Simulation summary

Compound  Symmetry  Case  experiment  Method  Result
8H-silicon carbide  -  +3% biaxial strain in the (10-10) plane, other dimensions held  unstrained SiC (8-layer polytype, P63mc): band gap = 2.8 eV (optical)  HSE06@PBE  theoretical energy band gap 2.4 eV
Ca3 N4 Sr1 Zn2  Amm2  -  -  r2SCAN  a-axis lattice constant 5.173 Å; unit-cell parameter b 5.181 Å; lattice constant c 12.61 Å; mass per unit volume 3.877 g cm⁻³; mean NN distance 2.070 Å; distance from strontium to the closest atom in its first coordination shell 2.518 Å
Ge4 S3 Sn4 Te9  P1  -1.5% uniaxial strain along [100]  -  rVV10  maximum first-shell bond length around sulfur 2.296 Å; mean transverse strain ε_trans 0.455 %
Cd1 S1 Sn1 Te1  R3m  -  -  HSE06  theoretical energy band gap 0.9 eV